tetragonal MgZn<sub>2</sub>O<sub>3</sub> in I-4m2, (001) plane strained biaxially by -2% by DFT-r2SCAN => computed minimum direct band gap 1.934 eV [observed: MgZn2O3 (alloy, P63mc): band gap 3.99 eV (film, optical transmission)]
tetragonal AlBP<sub>2</sub> in P-4m2 by DFT-r2SCAN => computed minimum direct band gap 1.047 eV
Ga3Al2P5 in R3m by DFT-PBEsol => computed minimum direct band gap 1.812 eV
BaSeBr in Immm, -4.5% uniaxial strain along [010] by B3PW91 => computed minimum direct band gap 3.120 eV